DFT results

formula  space group  system  theory  remark  result  experimental value
GeO₁₃Sn₂Ta₄  #1  -  PBEsol  -  atomic volume 14.8 A^3/atom  -
sillenite Bi₁₂O₂₀Ti  -  gap: HSE06, wavelength: 589, thickness: 500  HSE06 (with r2SCAN's spin-orbit coupling added)  -  computed band gap in the presence of spin-orbit coupling 3.24 eV; computed band gap indirectness with SOC (E_dir − E_g) 0.28 eV  band gap 3.1 eV (optical absorption edge)
Na2PtH4  I4/mmm  carriers: electrons  PBEsol, with HSE06's band energies  -  m*_DOS (electrons, HSE06 bands) 0.55 m0  -
Ba₃Ir₂O₉  #194  -  r2SCAN  -  bulk modulus 64 GPa  -
Cu₂GeS₃TeZn  #8  -  harmonic phonons in HSE06 (as a correction to r2SCAN's)  -  HSE06 mean phonon frequency ⟨ω⟩ 186 1/cm; zero-point vibrational energy calculated with HSE06 34.6 meV per atom; wavenumber of the softest cell-doubling phonon with the HSE06 hybrid functional (negative when imaginary) 51 1/cm; HSE06 maximum phonon frequency ω_max 384 1/cm; ⟨F⟩_Cu (HSE06) 60 N/m; copper phonon band centre (HSE06 hybrid functional) 114 1/cm  -
GeSe₂Y₃  #71  -  r2SCAN+rVV10  -  magnetic moment per atom 0.00 Bohr magnetons per atom  -
BaBiCs₃Te₃Zr  #14  -  HSE06  -  computed bandgap energy 2.08 eV  -
KAgAl2S4  Pbca  -  r2SCAN+rVV10  -  magnetic moment per atom 0.00 Bohr magnetons per atom  -
N₄Sc₃Ti  #65  -  r2SCAN  -  crystallographic density D_x 4.59 g/cm3; E_compound − E_competing phases 3 meV per atom; cohesive energy E_c 6.61 eV/atom; density of states at the Fermi energy 0.18 per eV per atom  -
ordered Hg₀.₂₅Cd₀.₇₅S(1 1 0) surface  #215  -  r2SCAN+rVV10  -  specific surface energy 0.53 J/m^2  -
RuSSb₂(0 1 0) surface  #14  -  r2SCAN  may be polar  specific surface energy 0.67 J/m^2  -
Hf₃N₆TaTi₂  #187  -  anisotropic Eliashberg theory in r2SCAN  -  Tc within anisotropic Migdal-Eliashberg theory at the r2SCAN level 14.1 K  -
AgLiSc₂  #216  -  r2SCAN  -  reflectance difference between polarizations at 633 nm 0 points; imaginary part of the interband dielectric function averaged over 800–2500 nm 51.6; volume-normalized absorption cross-section of a small spherical particle in water, averaged over λ = 700–1350 nm 3.8 μm² per μm³; volume-normalized absorption cross-section of a small spherical particle in water, averaged over λ = 400–700 nm 22.7 μm² per μm³  -
NdOs3IrSb12  R-3  -  r2SCAN  -  heat of formation -0.31 eV/atom  -
As₂Ba₃Dy₂O₅Zn₂  #136  -  r2SCAN+rVV10  -  heat of formation -2.55 eV/atom  -
Ge₂HfN₄  #166  wavelength: 450, thickness: 2000, diameter: 50, bias: 3, gap: HSE06, bands: semilocal  AMSET (on r2SCAN's bands)  -  electron mobility in the photodiode 293.6 cm²/(V s); hole drift mobility in the photodiode 50.5 cm²/(V s)  -
magnesium selenate  #63  -  HSEsol  -  heat of formation -1.54 eV/atom  MgSeO4 (phase not stated): formation enthalpy -968.51 kJ/mol (298 K)
GeSi2As  P-3m1  temperature: 300  Boltzmann equation in r2SCAN+D4  -  isotropic average of the lattice thermal conductivity tensor at 300 K (Boltzmann transport, r2SCAN meta-GGA) 41.45 W/mK; mean phonon Γ/ω (r2SCAN+vdW, 300 K) 0.4 %; fraction of the phonon thermal conductivity carried by interband tunneling at 300 K (r2SCAN BTE) 0.00 %  -
GeMg₂Te₄  #121  -  r2SCAN  -  heat of formation -0.59 eV/atom  -
ordered Cd₀.₁₅Zn₀.₈₅O  #6  -  HSE06  -  computed smallest direct band-gap energy E_g,dir 2.18 eV; crystallographic density D_x 5.87 g/cm3; E_compound − E_competing phases 10 meV per atom  -
pyrite-type silicon dioxide  #205  -  r2SCAN0  -  ε_s 13.4  SiO2 (phase not stated): static permittivity 3.9
SiTe₃Tl₂  #62  -  vdW-DF-cx  -  heat of formation -0.15 eV/atom  -
As₄Hg₃O₈  #14  -  r2SCAN+rVV10  -  modulus of rigidity 17 GPa; Young modulus 44 GPa  -
Ga₂PtTe₇V₂  #160  -  r2SCAN+D4  -  computed bandgap energy 0.48 eV  -
K2TaNbO4  P-6m2  -  r2SCAN  -  heat of formation -2.32 eV/atom  -
lithia  #141  -  r2SCAN  -  magnetic moment per atom 0.00 Bohr magnetons per atom  -
Ag₂S₃(1 2 0) surface  #43  -  r2SCAN+rVV10  may be polar  specific surface energy 0.43 J/m^2  -
zirconium silicon telluride  #129  spin-orbit: if heavy  the Boltzmann equation for a metal (on r2SCAN's electron-phonon coupling, with PBEsol's spin-orbit correction)  -  resistivity due to phonon scattering at 300 K, calculated with the r2SCAN functional and any correction for spin-orbit interaction 25.66 μΩ cm; smallest principal value of the phonon-limited resistivity tensor at 300 K 17.80 μΩ cm; ρ_max/ρ_min over crystal directions 12.45; electron mean free path λ at 300 K (r2SCAN, with any SOC correction) 13.8 nm; electron transport relaxation time τ_tr at 300 K (Drude model, r2SCAN, incl. any SOC correction) 22.1 fs; 300 K resistivity of 8-nm-wide square nanowires from r2SCAN, corrected for spin-orbit interaction where applicable 43.2 μΩ cm  -
CaMgMn₂O₄  #7  -  r2SCAN, for one domain at 0 K  -  absolute value of the piezoelectric charge constant d_33 along the c axis 31.9 pC/N  -
ordered AlTiTa₀.₅Nb₀.₅O₆  #28  -  r2SCAN  -  crystallographic density D_x 5.49 g/cm3; E_compound − E_competing phases 28 meV per atom; cohesive energy E_c 6.78 eV/atom  -
delafossite CuGaO2  R-3m  temperature: 300, mass of: Ga, mass: 27.0  Boltzmann equation in r2SCAN+U, with Ga's mass set to 27  -  Tr(κ_ph)/3 at T = 300 K from the phonon Boltzmann equation at the r2SCAN+U level, with one atomic species assigned a different mass 36.43 W/mK; lattice thermal conductivity along the most conductive direction at 300 K from the Boltzmann transport equation (r2SCAN+U, atomic mass of one element changed) 45.78 W/mK; smallest principal value of the lattice thermal conductivity tensor at 300 K from the Boltzmann transport equation with r²SCAN+U and a modified mass for one element 31.76 W/mK; κ_L,max/κ_L,min at 300 K with the mass of one element modified (r²SCAN+U, BTE) 1.44; mean lattice thermal conductivity κ_l at 300 K with all elements monoisotopic and one assigned a different mass (Boltzmann transport, r2SCAN with a Hubbard U) 37.08 W/mK; average frequency-normalised phonon broadening at 300 K from Boltzmann transport in r2SCAN+U with a modified mass for one element 1.96 %  -
S₁₀Se₁₄Te₆W₁₅  #174  -  HSE06+D3  -  magnetic moment per atom 0.00 Bohr magnetons per atom  -